revTPSS run on La3CuGeSe7 (P63) finished: unit-cell parameter a = 10.731 Å, c = 6.142 Å [expt.: a = 10.725 Å (hexagonal)]
r2SCAN0 run on Ba4Cu3Ge20 (Pm-3n) finished: unit-cell parameter a = 10.653 Å [expt.: a = 10.676 Å (diffraction)]
PBE run on KEuSiS4 (P2_1) finished: unit-cell parameter a = 6.625 Å, b = 6.705 Å, c = 8.766 Å
B3LYP run on PrLuSe3 (Cmcm) finished: unit-cell parameter a = 4.093 Å, b = 13.375 Å, c = 10.079 Å [expt.: a = 4.005, b = 12.996, c = 9.865 Å (single crystal, 193 K, single-crystal X-ray diffraction, on the paper's own axes)]
r2SCAN+D3 run on ZrGeTe4 (Cmc2_1) finished: unit-cell parameter a = 4.004 Å, b = 16.181 Å, c = 11.063 Å [expt.: a = 3.979, b = 15.93, c = 10.996 Å (150 K, diffraction, on the paper's own axes)]
PBE+D3 run on B1 rubidium fluoride finished: unit-cell parameter a = 5.671 Å [expt.: a = 5.63 Å (NaCl structure, x-ray diffraction)]
MS2 run on barium manganese tetrafluoride (Cmc2_1) finished: unit-cell parameter a = 4.237 Å, b = 15.111 Å, c = 5.963 Å [expt.: a = 4.237, b = 15.17, c = 6.021 Å (296 K, diffraction, on the paper's own axes)]
r2SCAN run on NaFeO2 (Pna21) finished: unit-cell parameter a = 5.680 Å, b = 7.083 Å, c = 5.385 Å [expt.: a = 5.672, b = 7.136, c = 5.377 Å (diffraction, on the paper's own axes)]
r2SCAN+D3 run on tetragonal CsAuCl3 perovskite (I4/mmm) finished: unit-cell parameter a = 7.378 Å, c = 10.862 Å [expt.: a = 7.49, c = 10.87 Å (tetragonal perovskite superlattice)]
r2SCAN0 run on LaAu (Pnma) finished: unit-cell parameter a = 7.717 Å, b = 4.956 Å, c = 5.808 Å [expt.: a = 7.605 Å (single crystal, 295 K, single-crystal X-ray diffraction, on the paper's own axes)]
vdW-DF2 run on tetraindium triselenide (Pnnm) finished: unit-cell parameter a = 13.056 Å, b = 16.484 Å, c = 4.305 Å [expt.: a = 15.29, b = 12.307, c = 4.081 Å (orthorhombic layered, powder XRD, on the paper's own axes)]
revTPSS run on CdI2-type germanium(II) iodide (P-3m1) (remark: it relaxed far from the starting structure) finished: unit-cell parameter a = 4.250 Å, c = 8.821 Å [expt.: a = 4.249 Å (CdI2 type)]
r2SCAN run on YB4 (P4/mbm) finished: unit-cell parameter a = 7.103 Å, c = 4.018 Å [expt.: a = 7.09, c = 4.01 Å (tetragonal D1e)]
HSEsol run on C15 CePt2 finished: unit-cell parameter a = 7.695 Å [expt.: a = 7.71 Å (Cu2Mg type (C15))]
PBE run on ytterbium(II) telluride (Fm-3m) finished: unit-cell parameter a = 6.301 Å [expt.: a = 6.359 Å]
r2SCAN run on Cs3Nb2AsSe11 (Cc) finished: unit-cell parameter a = 15.456 Å, b = 14.137 Å, c = 10.353 Å, crystallographic angle β = 97.60 degrees